Simulation summary

formula & symmetry & case & method & remark & result & expt. \\
\hline
trigonal LuCuNI & P3m1 & - & DFT-HSE06 & - & theoretical band gap 2.32 eV & - \\
hexagonal-diamond Ge & P63/mmc & -1% biaxial strain in the (0001) plane & DFT-PBE & - & strain energy 2.455 meV per atom; mean in-plane stress σ∥ (positive = tensile) -1.638 GPa & - \\
orthorhombic GaAlNP & Pmm2 & +1% biaxial strain in the (001) plane & DFT-PBE & - & strain energy 1.400 meV per atom; mean in-plane stress σ∥ (positive = tensile) 1.624 GPa & - \\
monoclinic Zr₆CN₅ & P2/m & - & SCAN & - & D(E) averaged from about 0.4 eV below to about 0.4 eV above EF 0.297 states/eV per atom & - \\
2H-Ag & - & - & DFT (LDA) & without LO-TO splitting & maximum zone-center phonon frequency (no LO-TO splitting) 189 cm⁻¹ & - \\
hexagonal LaCl3 & P63/m & - & rev-vdW-DF2 & - & theoretical band gap 4.47 eV & band gap = 7.0 eV \\
hexagonal ScNbAs₂Cl₂ & P6̄m2 & - & WC & - & D(E) averaged from about 0.2 eV below to about 0.2 eV above EF 0.648 states/eV per atom & - \\
HfZr2Ni3 & Amm2 & - & DFT-PBE & - & largest Zr–ligand distance in the first coordination shell 2.765 angstrom & - \\
orthorhombic CsTlP₂S₆ & Imm2 & - & DFT-PBE & - & theoretical band gap 1.71 eV & - \\
cubic La₂NiMnS₆ & Fm3̄m & at 2.5 GPa & DFT-PBEsol & - & total magnetic moment per atom 0.34 Bohr magnetons per atom & - \\
tetragonal Al₂AsSb & P4̄m2 & +1% uniaxial strain along [110] & DFT-PBE & - & atomic volume 27.0 Å³/atom & - \\
rock-salt BN & - & - & DFT-PBEsol & doubtful: it includes the strain energy of another functional's geometry & relative energy E_rel (reference: P63/mmc structure) 1653 meV per atom & - \\
GeCrTe3 & - & sheet, +1.6% biaxial strain in its plane & rSCAN & - & maximum local spin moment 3.258 μB & - \\
tetragonal HfTiO₄ & I4₁md & - & DFT-PBEsol & doubtful: it includes the strain energy of another functional's geometry & ΔEf -3.38 eV/atom & HfTiO4 (orthorhombic alpha-PbO2 type, disordered, Pbcn): formation enthalpy = -2034 kJ/mol (powder, 298 K, oxide-melt solution calorimetry with tabulated oxide enthalpies) \\
monoclinic Ti₂HfO₅ & Cm & -1.2% biaxial strain in the (001) plane & DFT-PBE & - & D(E) averaged from about 0.4 eV below to about 0.4 eV above EF 0.321 states/eV per atom & - \\
cubic Pb₂TiSnO₆ & Fm3̄m & - & DFT-PBEsol & - & density 8.799 g/cm³; mean nearest-neighbor separation 2.133 angstrom; lattice parameter a 7.995 angstrom; Pb-site bond length averaged over the 12 nearest neighbours 2.827 angstrom & - \\